Computed values

With GGA-PBEsol, we obtain for P-site Si in CdRb4P2 (R-3m) (1/8 substitution) a calculated largest gap near E_F of 0.292 eV and a calculated HOMO-LUMO energy gap ΔE_HL of 0.000 eV.
Experiment gives Ag3AsO4 (P-43n) a band gap of 1.55 eV (powder, diffuse reflectance). Calculations on Ag3AsO4 (silver arsenate) (P-1) with HSE yield a calculated largest gap near E_F of 1.292 eV and a calculated HOMO-LUMO energy gap ΔE_HL of 1.292 eV.
With LC-ωPBE, we obtain for Mg-site W in MgCN2 (magnesium cyanamide) (R-3m) (1/13 substitution) (remark: doubtful: the run may have ended in a false, metastable or unconverged electronic or spin state) a calculated largest gap near E_F of 2.929 eV and a calculated HOMO-LUMO energy gap ΔE_HL of 0.000 eV.
Calculations on K-site Ag in RhKRb2F6 (Fm-3m) (1/4 substitution) with r²SCAN yield a calculated largest gap near E_F of 1.845 eV and a calculated HOMO-LUMO energy gap ΔE_HL of 1.845 eV.
Experiment gives undoped ScRbSe2O6 (P63mc) an optical gap of 4.9 eV (298 K, UV-vis diffuse reflectance). Calculations on O-site F (4-fold site) in ScRbSe2O6 (P63mc) (1/24 substitution) with DD-r²SCANH yield a calculated largest gap near E_F of 3.930 eV, a calculated HOMO-LUMO energy gap ΔE_HL of 3.930 eV, a cell spin magnetic moment of 1 μB and a max. atomic spin moment m_s of 0.210 μB.
With EV93, we obtain for CaPbSn2O6 (Amm2) a calculated largest gap near E_F of 2.084 eV and a calculated HOMO-LUMO energy gap ΔE_HL of 2.084 eV.
Calculations on P substituting for S (site 2 of 4) in Mg2Cd3S4Se (Imm2) (1 in 20) with r²SCANh yield a calculated largest gap near E_F of 1.582 eV, a calculated HOMO-LUMO energy gap ΔE_HL of 1.001 eV, a cell spin magnetic moment of 1 μB and a max. atomic spin moment m_s of 0.433 μB.
With GW (G0W0@r²SCAN), we obtain for Ca-site Sr in CaAl2O4 (monocalcium aluminate) (P21/m) (1/4 substitution) a calculated largest gap near E_F of 7.396 eV and a calculated HOMO-LUMO energy gap ΔE_HL of 7.396 eV.
With HSE06@PBE, we obtain for a neutral Si antisite on the Sn site (next to 2 Ge and 2 Si) in Si5Ge3Sn2 (Cm) (30 atoms/cell) a calculated largest gap near E_F of 0.706 eV and a calculated HOMO-LUMO energy gap ΔE_HL of 0.706 eV.
Experimentally, Si0.5Ge0.5 (alloy, amorphous) has an optical gap of 1.43 eV (film, hydrogenated a-Si,Ge:H, about 50 at.% Ge, magnetron sputtered, Tauc plot). With HSE, we obtain for SiGe (Pmma) a calculated largest gap near E_F of 0.961 eV and a calculated HOMO-LUMO energy gap ΔE_HL of 0.961 eV.
With HSE, we obtain for Al5As3Se3 (Pm) a calculated largest gap near E_F of 2.111 eV and a calculated HOMO-LUMO energy gap ΔE_HL of 2.111 eV.
With LDA, we obtain for Bi substituting for Ge in Sc2GeSe4 (I41/amd) (1 in 4) a calculated largest gap near E_F of 0.383 eV and a calculated HOMO-LUMO energy gap ΔE_HL of 0.000 eV.
Calculations on PtFr2H4 (I4/mmm) with HSE yield a calculated largest gap near E_F of 3.188 eV and a calculated HOMO-LUMO energy gap ΔE_HL of 3.188 eV.
With r²SCAN, we obtain for Mg substituting for In (site 2 of 3) in In5AlP6 (Pmm2) (1 in 10) a calculated largest gap near E_F of 1.412 eV and a calculated HOMO-LUMO energy gap ΔE_HL of 0.000 eV.
With r²SCAN, we obtain for CdMg2Se2Te (Cm) a calculated largest gap near E_F of 2.450 eV and a calculated HOMO-LUMO energy gap ΔE_HL of 2.450 eV.
As measured, InSe (P63/mmc) has a band gap of 1.34 eV (12 K, photoluminescence). With B1WC, we obtain for β-indium monoselenide (P63/mmc) a calculated largest gap near E_F of 1.231 eV and a calculated HOMO-LUMO energy gap ΔE_HL of 1.231 eV.